- CuInSSe (Cc): PBE+U electron effective mass 0.05 mₑ
- InGaP2 (P3m1): DFT (LDA) (remark: without LO-TO splitting) highest optical phonon frequency at Γ 363 cm-1 [measured: InGaP2 (alloy, F-43m): highest zone-centre phonon 372 cm⁻¹ (infrared transmission)]
- YAl3N4 (R-3m): MACE-MPA-0 (machine-learned potential) lowest ω_opt(Γ) (< 0 if imaginary) 113.5 cm-1
- LuYAl2O6 (R32), P = 1.5 GPa: DFT (r2SCAN) lattice constant a 5.233 Å, c lattice constant 12.55 Å, D_calc 6.928 g cm⁻³, mean NN distance 1.947 Å, shortest Al–X distance (X in the first shell) 1.877 Å, first-shell Al bond distance (max.) 1.884 Å
- MgIn2SiO6 (P-6m2), lattice fixed to that of CdIn2SiO6: DFT (PBEsol) (remark: doubtful) electronic DOS in a window of about ±0.2 eV centered on the Fermi energy 0.029 states/eV per atom
- CoCuGeSi (Pm), -1.6% uniaxial strain along [010]: DFT (PBEsol) electronic DOS in a window of about ±0.2 eV centered on the Fermi energy 0.356 states/eV per atom, strain energy per atom 1.157 meV per atom, uniaxial stress (tension positive) -1.638 GPa
- hexagonal CsMgCl3, -4.5% isotropic strain within the (0001) plane: hybrid DFT (HSE06) calculated Eg (direct) 6.728 eV [measured: unstrained CsMgCl3 (P63/mmc): band gap 8.5 eV]
- LuAgV4O12 (P-1): vdW-DF-C09 (remark: doubtful: it includes the strain energy of another functional's geometry) E_f -2.6 eV per atom
- ThCr2Si2-type LaCo2Si2 (I4/mmm): PET-OMat-S (machine-learned potential) mean atomic volume 16 A^3/atom [measured: volume 16.27 Å³/atom (diffraction)]
- Mg2Cd2SeTe3 (Cm): PET-OMAD-S+D3(BJ) (machine-learned potential) mean atomic volume 31 A^3/atom
- CsScSeTe (Fmmm): DFT (PBEsol) calculated Eg (direct) 1.649 eV
- MgGeN2 (R3m): PET-OMAD-S (machine-learned potential) mean atomic volume 12 A^3/atom
- Ni2GeO4 (Fd-3m), -1.6% biaxial strain in the (001) plane: rigid-ion Morse (force field) strain energy per atom 4.796 meV per atom, mean in-plane stress σ∥ (positive = tensile) -4.876 GPa
- Au8In3Bi (P-6m2): WC calculated band-gap energy 0.0 eV
- MgSiO3 (R32): DFT (PBE) (remark: doubtful) directionally averaged hole effective mass (harmonic mean) 2.652 mₑ
- WMoTe4 (P21/m), [100] axis strained uniaxially by +3.6%: PBE+D3(BJ) lattice constant a 6.524 Å, lattice parameter b 3.432 Å, c lattice constant 13.22 Å, D_calc 8.905 g cm⁻³, mean NN distance 2.729 Å, shortest Te–X distance (X in the first shell) 2.691 Å
- SrSn2As2 (R-3m), +1.6% isotropic strain within the (0001) plane: MACE-MPA-0 (machine-learned potential) mean atomic volume 29 A^3/atom [measured: unstrained SrSn2As2 (R-3m): volume 27.27 Å³/atom (diffraction)]
- SiO2 (C2), P = 2.5 GPa: GLLB-SC calculated band-gap energy 10.3 eV [measured: SiO2 (phase not stated) at ambient pressure: band gap 9.0 eV (indirect)]
- Pb2GeSiO8 (Cmm2): DFT (PBEsol) mean atomic volume 11 A^3/atom
- CdZnS2 (Cm), +5.4% shear strain between [100] and [010]: DFT (PBEsol) directionally averaged hole effective mass (harmonic mean) 0.376 mₑ, strain energy per atom 4.138 meV per atom, shearing stress (τ) 1.115 GPa
- GeHfO4 (P-3m1), P3m1-ordered, unlike-pair fraction 38%: DFT (PBE) calculated band-gap energy 2.1 eV
- SnHfSiO6 (P2): HSE06@PBE calculated band-gap energy 5.1 eV
- TiGe2O6 (C2): DFT (PBE) electron effective mass 1.60 mₑ
- CoPtSi2 (Pmc21): MACE-MPA-0 (machine-learned potential) mean atomic volume 13 A^3/atom